Calculated properties

## Bi$_{2}$Te$_{3}$ in R3m, No. 160, two-dimensional (2D) nanosheet, 3 layers
r²SCAN+D3(BJ) results
remark: doubtful
E$_{vac}$ − E$_{CBM}$: 4.5 eV
lab value: Bi2Te3 (R-3m): electron affinity 5.2 eV

## HgAsP in R3m, No. 160, (11-20) surface, 5.2 Å film
r2SCAN meta-GGA results
E$_{vac}$ − E$_{CBM}$: 3.6 eV

## Al$_{2}$Si$_{2}$P$_{3}$Br$_{3}$ in P31m, No. 157, two-dimensional (2D) nanosheet, 3 layers
HSE06+D3 results
remark: doubtful
E$_{vac}$ − E$_{CBM}$: 3.8 eV

## monoclinic NaLiZnSe2 in C2/m, (110) facet, slab thickness = 7.6 Å
r2SCAN meta-GGA results
E$_{vac}$ − E$_{CBM}$: 2.7 eV

## monoclinic Ga3TeSeS in Cm, isolated sheet, 2 ML
rVV10 results
remark: doubtful
E$_{vac}$ − E$_{CBM}$: 4.2 eV

## Cs$_{4}$RuO$_{4}$, (010)-oriented slab, about 13 Å thick (on the ordered crystal's own axes)
HISS results
E$_{vac}$ − E$_{CBM}$: 2.6 eV

## MgGe$_{2}$I$_{6}$ in C2/m, No. 12, two-dimensional (2D) nanosheet, 1 layer
r²SCAN+rVV10 results
E$_{vac}$ − E$_{CBM}$: 3.4 eV

## Ti2FePtSb2 in I-42d, (110) surface, 8.5 Å film
HISS results
E$_{vac}$ − E$_{CBM}$: 3.9 eV

## GdVO$_{4}$ in I4$_{1}$/amd, No. 141, (100) surface, 7.2 Å film
r2SCAN meta-GGA results
E$_{vac}$ − E$_{CBM}$: 4.1 eV

## BiSeI in Pnma, No. 62, (010) surface, 4.2 Å film
HSE06@PBE results
E$_{vac}$ − E$_{CBM}$: 3.8 eV
lab value: BiSeI (Pnma): electron affinity 4.1 eV (film, UPS ionisation energy minus the measured optical gap)

## In2Te3 in R-3c, (10-11) surface, 9.2 Å film
rMS-RPBEl results
E$_{vac}$ − E$_{CBM}$: 4.7 eV

## Rb$_{2}$MoO$_{2}$S$_{2}$ in C2/c, No. 15, (001) surface, 8.4 Å film
DFT-LDA results
E$_{vac}$ − E$_{CBM}$: 3.4 eV

## SrRu2O6 in P-31m, (11-20) surface, 5.2 Å film
HSEsol results
E$_{vac}$ − E$_{CBM}$: 5.0 eV

## Pb$_{2}$SnS$_{2}$Se in P-3m1, No. 164, (10-10) surface, 10.9 Å film
r²SCAN+rVV10 results
E$_{vac}$ − E$_{CBM}$: 4.0 eV

## Sr$_{3}$SeTe$_{2}$ in Immm, No. 71, (001) surface, 13.8 Å film
HSEsol results
E$_{vac}$ − E$_{CBM}$: 2.6 eV

## ZrSn$_{2}$S$_{5}$Se in Cm, No. 8, two-dimensional (2D) nanosheet, 1 layer
rVV10 results
E$_{vac}$ − E$_{CBM}$: 5.8 eV

## CsMgI$_{3}$ in P6$_{3}$/mmc, No. 194, (10-10) surface, 21.1 Å film
r²SCAN+D4 results
E$_{vac}$ − E$_{CBM}$: 1.7 eV

## orthorhombic CuGeO$_{3}$, two-dimensional (2D) nanosheet, 2 layers
LDA+U results
remark: not the ground state
E$_{vac}$ − E$_{CBM}$: 6.3 eV

## γ-MnO$_{2}$ in C2/m, No. 12, (001) surface, 10.5 Å film
r²SCAN+rVV10 results
remark: not the ground state
E$_{vac}$ − E$_{CBM}$: 7.0 eV
lab value: MnO2 (β, P42/mnm): electron affinity 5.29 eV (pyrolytic, high vacuum after heat treatment)

## PbSb2O6-type MnSb$_{2}$O$_{6}$, (11-20) surface, 10.4 Å film
r2SCAN meta-GGA results
E$_{vac}$ − E$_{CBM}$: 5.9 eV

## CaSb$_{2}$F$_{12}$ in P-1, No. 2, two-dimensional (2D) nanosheet, 1 layer
HISS+SOC results
E$_{vac}$ − E$_{CBM}$: 4.6 eV

## ordered SnS$_{0.5}$Se$_{1.5}$ in Cm, No. 8, two-dimensional (2D) nanosheet, 1 layer
rVV10 results
remark: doubtful
E$_{vac}$ − E$_{CBM}$: 5.5 eV

## Ga2PAs in P21/m, (010) surface, 17.6 Å film
DFT (PBEsol) results
E$_{vac}$ − E$_{CBM}$: 4.3 eV

## HgZn2Se2Te in P3m1, (11-20) surface, 4.2 Å film
HISS results
E$_{vac}$ − E$_{CBM}$: 3.3 eV